Within DFT (PBEsol), ordered In$_{0.75}$Al$_{0.25}$N (space group #47) is found to have a volume of 11.9 Å³ per atom.

Within PET-OMat-S (machine-learned potential), Co$_{2}$AlFe (space group #123) is found to have a volume of 11.6 Å³ per atom.

Within DFT (PBEsol), Be3ZnS2Se2 (space group R3m) is found to have a volume of 16.8 Å³ per atom.

Within DFT (PBE), NiRu$_{3}$Si$_{8}$ (space group #221) is found to have a volume of 14.8 Å³ per atom.

Within DFT-LDA, PbGeSe$_{2}$ (space group #141) is found to have a volume of 24.2 Å³ per atom.

Within DFT (PBE), Sc$_{2}$InYN$_{4}$ (space group #65) is found to have a volume of 12.8 Å³ per atom.

Within PET-OMAD-S (machine-learned potential), monoclinic InGaO$_{3}$ (space group #12) is found to have a volume of 12.4 Å³ per atom. In the lab, InGaO3 (P63/mmc) shows a volume of 11.42 Å³/atom (diffraction).

Within DFT (PBEsol), In$_{2}$NAs (space group #156) is found to have a volume of 21.3 Å³ per atom.

gallium antimonide was studied in PBE+D3(BJ), where its volume equals 29.4 Å³ per atom.

PtNiSi$_{2}$ (space group #31) was studied in DFT (PBE), where its volume equals 13.9 Å³ per atom.

Pt3Zn2Ni (space group C2/m) was studied in DFT (PBE), where its volume equals 14.2 Å³ per atom.

MnFe$_{2}$Ni$_{9}$ (space group #164) was studied in DFT (PBEsol), where its volume equals 10.7 Å³ per atom.

Sr2ZrSnO6 (space group P4/mmm) was studied in rigid-ion Morse (force field), where its volume equals 14.0 Å³ per atom.

Within DFT (PBEsol), RuCo$_{4}$ (space group #12) is found to have a volume of 10.9 Å³ per atom.

Within DFT (PBEsol), NbMoAs$_{2}$ (space group #187) is found to have a volume of 16.3 Å³ per atom.

Within PET-MAD-S 1.6+D3(BJ) (machine-learned potential), BiSbTe$_{3}$ (space group #11) is found to have a volume of 34.1 Å³ per atom.